Sc2CuS3Se (P-6m2)
functional: PBE+D3(BJ)
lattice parameter a: 3.747 Å
c lattice constant: 12.03 Å
mass per unit volume: 3.731 g/cm^3
average nearest-neighbor distance: 2.432 Å
minimum first-shell distance around S: 2.164 Å
distance from sulfur to the furthest atom in its first coordination sphere: 2.469 Å

cubic Ta3CoNi2C (Fd-3m)
functional: GGA-PBE
lattice parameter a: 11.32 Å

cubic perovskite barium ruthenate (Pm-3m)
functional: GGA-PBEsol
lattice parameter a: 3.971 Å
mass per unit volume: 7.594 g/cm^3
average nearest-neighbor distance: 2.150 Å
minimum first-shell distance around Ba: 2.808 Å
distance from barium to the furthest atom in its first coordination sphere: 2.808 Å
experimental value: a = 4.006 Å (powder X-ray diffraction)

orthorhombic NaLiCrO4 (Cmcm)
functional: GGA-PBEsol
lattice parameter a: 6.082 Å
lattice parameter b: 9.025 Å
c lattice constant: 6.358 Å
mass per unit volume: 2.777 g/cm^3
average nearest-neighbor distance: 1.795 Å
minimum first-shell distance around Li: 1.973 Å

orthorhombic lead selenide (PbSe) (Cmcm), at 4 GPa
functional: rev-vdW-DF2
lattice parameter a: 4.163 Å
lattice parameter b: 11.49 Å
c lattice constant: 4.405 Å
mass per unit volume: 9.025 g/cm^3
average nearest-neighbor distance: 2.820 Å
minimum first-shell distance around Se: 2.820 Å
experimental value: PbSe (rock salt, Fm-3m) at ambient pressure: density 8.26 g/cm³

cubic Er3Ni2ZnB (Fd-3m)
functional: GGA-PBE
lattice parameter a: 12.72 Å

trigonal tellurium
functional: GGA-PBE
lattice parameter a: 4.490 Å
c lattice constant: 5.949 Å
mass per unit volume: 6.120 g/cm^3
average nearest-neighbor distance: 2.885 Å
experimental value: a = 4.45 Å (hex), density 6.25 g/cm³ (hexagonal chains, 298 K)

hexagonal ZrMoS4 (P-6m2), +2% biaxial strain in the (0001) plane
functional: rev-vdW-DF2
lattice parameter a: 3.423 Å
c lattice constant: 12.14 Å
mass per unit volume: 4.253 g/cm^3
average nearest-neighbor distance: 2.513 Å
minimum first-shell distance around Zr: 2.550 Å
distance from zirconium to the furthest atom in its first coordination sphere: 2.550 Å

monoclinic zirconium dioxide
functional: GGA-PBEsol
lattice parameter a: 5.128 Å
lattice parameter b: 5.212 Å
c lattice constant: 5.295 Å
mass per unit volume: 5.864 g/cm^3
average nearest-neighbor distance: 2.083 Å
conventional unit cell angle β: 99.61 °
experimental value: a = 5.147, b = 5.204, c = 5.313 Å (X-ray powder diffraction, on the paper's own axes), density 5.69 g/cm³ (baddeleyite)

monoclinic ordered Sc0.75Al0.25N (P2_1/m)
functional: r²SCAN
lattice parameter a: 5.402 Å
lattice parameter b: 3.113 Å
c lattice constant: 10.32 Å
mass per unit volume: 4.232 g/cm^3
average nearest-neighbor distance: 2.170 Å
conventional unit cell angle β: 99.69 °

CuFePt2F12 (P-1)
functional: GGA-PBEsol
lattice parameter a: 5.067 Å
lattice parameter b: 5.451 Å
c lattice constant: 8.770 Å
mass per unit volume: 5.994 g/cm^3
average nearest-neighbor distance: 1.955 Å

Ti2CS (P63/mmc), at 8 GPa
functional: GGA-PBE
lattice parameter a: 3.158 Å
c lattice constant: 11.12 Å
mass per unit volume: 4.832 g/cm^3
average nearest-neighbor distance: 2.220 Å
minimum first-shell distance around S: 2.472 Å
distance from sulfur to the furthest atom in its first coordination sphere: 2.472 Å
experimental value: Ti2CS (MAX phase, P63/mmc) at ambient pressure: a = 3.21, c = 11.22 Å; Ti2CS (P63/mmc) at ambient pressure: density 4.6 g/cm³ (polycrystal, spark plasma sintered)

orthorhombic FePt2Mn (Pmmm), -1% uniaxial strain along [010]
functional: GGA-PBEsol
lattice parameter a: 2.735 Å
lattice parameter b: 3.627 Å
c lattice constant: 5.465 Å
mass per unit volume: 15.34 g/cm^3
average nearest-neighbor distance: 2.647 Å
minimum first-shell distance around Pt: 2.644 Å

LaOBiS2, 2D sheet
functional: GGA-PBE
lattice parameter a: 4.038 Å
average nearest-neighbor distance: 2.530 Å
geometric thickness (center to center of the outermost atoms): 11.24 Å
minimum first-shell distance around S: 2.504 Å
distance from sulfur to the furthest atom in its first coordination sphere: 2.882 Å

cubic Be15Ti6Co8 (Fm-3m)
functional: GGA-PBE
lattice parameter a: 10.62 Å

tetragonal ordered PbZr0.5Ti0.5O3 (P4mm), -2.4% biaxial strain in the (001) plane
functional: GGA-PBEsol
lattice parameter a: 3.893 Å
c lattice constant: 8.914 Å
mass per unit volume: 7.982 g/cm^3
average nearest-neighbor distance: 2.042 Å
minimum first-shell distance around Ti: 1.753 Å
distance from titanium to the furthest atom in its first coordination sphere: 1.753 Å

Ta (Im-3m)
functional: GGA-PBE
lattice parameter a: 3.319 Å
mass per unit volume: 16.44 g/cm^3
average nearest-neighbor distance: 2.874 Å
minimum pair distance r_min around Ta sites: 2.874 Å
experimental value: a = 3.3 Å (cubic), density 16.65 g/cm³ (bcc)

KLaTiO4 (P4/nmm), -2% biaxial strain in the (001) plane
functional: GGA-PBEsol
lattice parameter a: 3.742 Å
c lattice constant: 13.75 Å
mass per unit volume: 5.000 g/cm^3
average nearest-neighbor distance: 2.104 Å
minimum first-shell distance around K: 2.664 Å
distance from potassium to the furthest atom in its first coordination sphere: 2.785 Å
experimental value: unstrained KLaTiO4 (P4/nmm): a = 3.842, c = 13.47 Å (298 K, X-ray powder diffraction)

trigonal SrCd2Sb2 (P-3m1)
functional: GGA-PBE
lattice parameter a: 4.793 Å
c lattice constant: 7.893 Å
mass per unit volume: 5.880 g/cm^3
average nearest-neighbor distance: 3.015 Å
experimental value: a = 4.709, c = 7.822 Å (diffraction)

monoclinic In6Te2Se3S (Cm)
functional: PBE+D3(BJ)
lattice parameter a: 17.17 Å
lattice parameter b: 4.109 Å
c lattice constant: 12.60 Å
mass per unit volume: 5.423 g/cm^3
average nearest-neighbor distance: 2.666 Å
conventional unit cell angle β: 123.3 °

tetragonal iridium oxide (IrO2) (P4_2/mnm), +1% biaxial strain in the (110) plane
functional: r²SCAN
lattice parameter a: 4.518 Å
c lattice constant: 3.210 Å
mass per unit volume: 11.37 g/cm^3
average nearest-neighbor distance: 1.977 Å
minimum first-shell distance around Ir: 1.963 Å
distance from iridium to the furthest atom in its first coordination sphere: 2.021 Å
experimental value: unstrained IrO2 (tetragonal, P42/mnm): a = 4.498, c = 3.154 Å, density 11.66 g/cm³

orthorhombic KVOSe (Pmm2)
functional: GGA-PBEsol
lattice parameter a: 3.412 Å
lattice parameter b: 4.413 Å
c lattice constant: 5.904 Å
mass per unit volume: 3.456 g/cm^3
average nearest-neighbor distance: 2.198 Å

NaZnO4 (P2/m), +1.5% uniaxial strain along [010]
functional: GGA-PBEsol
lattice parameter a: 3.933 Å
lattice parameter b: 3.214 Å
c lattice constant: 5.110 Å
mass per unit volume: 3.919 g/cm^3
average nearest-neighbor distance: 1.670 Å
minimum first-shell distance around Zn: 2.091 Å

orthorhombic CrGaF5 (Immm)
functional: GGA-PBEsol
remark: doubtful
lattice parameter a: 3.788 Å
average nearest-neighbor distance: 1.914 Å

rhombohedral ordered Sn0.5Si0.5O2 (R-3m), at 8 GPa
functional: GGA-PBE
lattice parameter a: 5.404 Å
c lattice constant: 29.55 Å
mass per unit volume: 2.811 g/cm^3
average nearest-neighbor distance: 1.708 Å
avg. NN distance at the Sn site (4 neighbors): 1.857 Å

fcc copper, at 3 GPa
functional: GGA-PBEsol
lattice parameter a: 3.546 Å
mass per unit volume: 9.469 g/cm^3
average nearest-neighbor distance: 2.507 Å
minimum first-shell distance around Cu: 2.507 Å
distance from copper to the furthest atom in its first coordination sphere: 2.507 Å
relative volume change: -1.707 %
experimental value: Cu (ccp, Fm-3m) at ambient pressure: density 8.94 g/cm³ (293 K); Cu (fcc, Fm-3m) at ambient pressure: a = 3.6 Å (298 K)

tetragonal HfZrCrN3 (I4mm)
functional: GGA-PBE
lattice parameter a: 3.182 Å
c lattice constant: 13.32 Å
mass per unit volume: 8.956 g/cm^3
average nearest-neighbor distance: 2.133 Å

orthorhombic Ta2Nb3C2N3 (Amm2), +3.6% biaxial strain in the (001) plane
functional: r²SCAN
lattice parameter a: 2.970 Å
lattice parameter b: 3.104 Å
c lattice constant: 25.33 Å
mass per unit volume: 10.05 g/cm^3
average nearest-neighbor distance: 2.257 Å
minimum first-shell distance around N: 2.228 Å

trigonal ordered W0.5Mo0.5Se0.25Te1.75 (P3m1), -2% biaxial strain in the (0001) plane
functional: rev-vdW-DF2
lattice parameter a: 3.434 Å
c lattice constant: 28.22 Å
mass per unit volume: 8.827 g/cm^3
average nearest-neighbor distance: 2.693 Å
minimum first-shell distance around Mo: 2.714 Å
distance from molybdenum to the furthest atom in its first coordination sphere: 2.716 Å

tetragonal ZrVTe8 (P422), +1% uniaxial strain along [110]
functional: GGA-PBEsol
lattice parameter a: 6.460 Å
c lattice constant: 6.869 Å
mass per unit volume: 6.737 g/cm^3
average nearest-neighbor distance: 2.828 Å
minimum first-shell distance around Te: 2.816 Å
distance from tellurium to the furthest atom in its first coordination sphere: 2.937 Å

orthorhombic AgBi2 (Cmcm)
functional: GGA-PBEsol
lattice parameter a: 7.477 Å
lattice parameter b: 10.09 Å
c lattice constant: 4.410 Å
mass per unit volume: 10.50 g/cm^3
average nearest-neighbor distance: 3.038 Å
minimum first-shell distance around Bi: 3.064 Å

MnFeP2O8 (Pmc21)
functional: PBE+U
lattice parameter a: 5.953 Å
lattice parameter b: 4.883 Å
c lattice constant: 9.887 Å